C$_4$H$_6$N$_6$Se$_3$ (C2/c, monoclinic)
functional: r2SCAN+D3(BJ)
remark: doubtful
cell parameter along the c axis: 8.416 Å

PdHF$_6$ (C2/m, monoclinic)
functional: r2SCAN+D3(BJ)
cell parameter along the c axis: 5.129 Å
density: 3.992 g/cm3
mean distance to the closest neighbouring atom: 1.596 Å
angle β between the conventional lattice vectors a and c: 117.6 degrees
minimum distance from Pd to its nearest neighbors: 1.866 Å
maximum first-shell Pd–neighbour separation r$_{max}$: 1.938 Å

Co$_4$AgRu$_5$ (P4/mmm, tetragonal), +2% axial strain in the [100] direction
functional: PBEsol
cell parameter along the c axis: 18.29 Å
density: 11.26 g/cm3
mean distance to the closest neighbouring atom: 2.523 Å
minimum distance from Ag to its nearest neighbors: 2.588 Å
maximum first-shell Ag–neighbour separation r$_{max}$: 2.865 Å
average transverse strain: -0.606 %

Am (I4/mmm, tetragonal)
functional: PBEsol
remark: doubtful
cell parameter along the c axis: 4.038 Å
mean distance to the closest neighbouring atom: 3.132 Å

O1-NiO$_2$ (P$\bar{3}$m1, trigonal), -0.8% axial strain in the [1$\bar{1}$00] direction
functional: HSE06+D3
remark: doubtful: two programs disagree under rVV10
cell parameter along the c axis: 4.598 Å

Sc3Ir4Zn (R-3m)
functional: PBEsol
remark: doubtful
cell parameter along the c axis: 21.71 Å

2H-TaSe$_2$, -3% axial strain in the [11$\bar{2}$0] direction
functional: r2SCAN+D3(BJ)
cell parameter along the c axis: 13.01 Å
density: 8.584 g/cm3
mean distance to the closest neighbouring atom: 2.574 Å
minimum distance from Se to its nearest neighbors: 2.574 Å
maximum first-shell Se–neighbour separation r$_{max}$: 2.601 Å
average transverse strain: 0.603 %
experiment: unstrained TaSe2 (2H, P63/mmc): density = 8.66 g/cm³; unstrained TaSe2 (P63/mmc): a = 3.437, c = 12.8 Å (powder XRD)

anti-rutile Ti$_2$N, -2.4% equibiaxial strain in (100)
functional: r2SCAN
cell parameter along the c axis: 2.950 Å
density: 5.067 g/cm3
mean distance to the closest neighbouring atom: 2.046 Å
minimum distance from N to its nearest neighbors: 2.046 Å
maximum first-shell N–neighbour separation r$_{max}$: 2.084 Å
ε$_⊥$ (normal to the (100) plane): 2.552 %
experiment: unstrained Ti2N (P42/mnm): density = 4.913 g/cm³ (X-ray density); unstrained Ti2N (rutile, P42/mnm): a = 4.945, c = 3.034 Å

Zr3S2Se2Te2 (P3m1)
functional: r2SCAN+D3(BJ)
remark: doubtful
cell parameter along the c axis: 20.25 Å

Na$_2$Mo$_2$O$_7$ (P$\bar{1}$, triclinic)
functional: PBEsol
remark: doubtful
cell parameter along the c axis: 7.863 Å

Sr$_2$NiAu (P6$_3$/mmc, hexagonal)
functional: r2SCAN
remark: doubtful: two programs disagree under PBEsol
cell parameter along the c axis: 15.63 Å

MnCu3Zn4 (P4/mmm), +0.75% biaxial strain in the (100) plane
functional: PBEsol
cell parameter along the c axis: 13.75 Å
density: 8.407 g/cm3
mean distance to the closest neighbouring atom: 2.564 Å
minimum distance from Zn to its nearest neighbors: 2.558 Å
maximum first-shell Zn–neighbour separation r$_{max}$: 2.719 Å
ε$_⊥$ (normal to the (100) plane): -0.753 %